formula  symmetry  system  method  remark  result  experimental value
MgSnAsP  Cc  -  G0W0@r2SCAN (with r2SCAN's spin-orbit coupling added)  -  calculated least direct gap by G0W0 with spin-orbit coupling 1.78 eV; calculated excess of the least direct gap over the band gap by G0W0 with spin-orbit coupling 0.00 eV  -
HfTiN  Cmmm  -  r2SCAN+DMFT at 600 K with no U on the anions  -  weight of the conductivity under 0.5 eV by DMFT, as a share of the bands' 98 %; daylight transmittance of a metal's 10 nm film by DMFT 29 %; solar absorptance of a flat surface by DMFT 48 %; absorption coefficient at 5000 nm by DMFT 35.2 per μm; reflectance at 5000 nm by DMFT 89 %; paramagnet's gap in DMFT's optics 0.0 eV  -
Rb2BaOsO6  R-3  -  r²SCAN  -  bulk modulus 63 GPa  -
Ba2LaTaO6  C2/m  -  HSE  -  static permittivity 40.7  Ba(La0.5Ta0.5)O3 (alloy): static permittivity = 37 (ceramic, microwave frequency)
Hf3SiO8 (100)  P-43m  -  r²SCAN  -  surface energy 1.65 J/m²  -
Sc2RhCu  Pmma  -  r²SCAN  -  spin polarisation of the current, negative for the minority spin 0.00 %; lowest plasma frequency of any direction 3.69 eV; highest plasma frequency of any direction 5.08 eV; resistivity times mean free path 12.7 10⁻¹⁶ Ω m²; resistivity times mean free path, along the best axis 10.2 10⁻¹⁶ Ω m²; resistivity times mean free path, along the worst axis 18.5 10⁻¹⁶ Ω m²  -
SrMg3GeN4  I41/a  -  HSE  -  calculated band gap 3.46 eV  -
Er5Ge3C (10-10)  P63/mcm  -  r²SCAN  -  surface energy 1.40 J/m²  -
Cs4Fe2O5  C2/c  -  r2SCAN+U+rVV10  -  bulk modulus 40 GPa  -
NbIr2  I41/amd  -  r2SCAN, from the optical spectrum  -  plasma energy of the free electrons 3.61 eV  -
KY2CuS4  Cmcm  -  HSE  -  calculated least direct gap 2.08 eV  -
Sb4Se3S3  P21/m  -  HSE  -  calculated band gap 1.53 eV  Sb4Se3S3 (alloy, Pnma): band gap = 1.33 eV (nanostructure, optical absorption)
SnP2S6  R3  -  AMSET (on r2SCAN's bands)  -  mobility of electrons in the photodiode 46.5 cm²/(V s); mobility of holes in the photodiode 14.8 cm²/(V s)  -
Cu2GeTe2Se  Cmc21  -  Boltzmann equation in r2SCAN  without scattering by electrons  ratio of the lattice thermal conductivity in r2SCAN at 300 K in the best direction to that in the worst 1.2; lattice thermal conductivity in r2SCAN at 300 K in the worst direction 4.46 W/(m K); mean lattice thermal conductivity at 300 K by the Boltzmann equation in r2SCAN 4.84 W/(m K)  -
Y4Ga2O  I4/mmm  (112) surface  r²SCAN  -  surface energy 1.10 J/m²  -
ScInTe2  R-3m  -  r2SCAN+rVV10  -  shear modulus 24 GPa; Young's modulus 60 GPa  -